We ran SevenNet-0 (machine-learned potential) on Ta2Nb2FePt [Cmme] (1 + 1 superlattice) and found that its volume is 16.8 A^3/atom.
When YRhIn2 [Cmcm] is calculated with PBEsol, the volume is 21.0 A^3/atom.
We ran PBEsol on TaMoRu2Si2 [Pmm2] (2 + 2 superlattice) and found that its volume is 14.1 A^3/atom.
We ran r²SCAN on AgAuSnO₂ [C2/c, no. 15] and found that its volume is 16.9 A^3/atom.
When quaternary Heusler MnFeCoGa [F4̄3m, no. 216] (m/n superlattice, m = 1, n = 1) is calculated with optB88-vdW, the volume is 11.5 A^3/atom.
When VCoIrSi₃ [R3m, no. 160] (m/n superlattice, m = 1, n = 1) is calculated with r²SCAN, the volume is 14.2 A^3/atom.
When Zr₄RhFe [I422, no. 97] is calculated with r²SCAN, the volume is 19.4 A^3/atom.
When tetragonal ZrO₂ is calculated with HSE06, the volume is 11.2 A^3/atom. Experimentally, it has a volume of 11.13 Å³/atom (diffraction).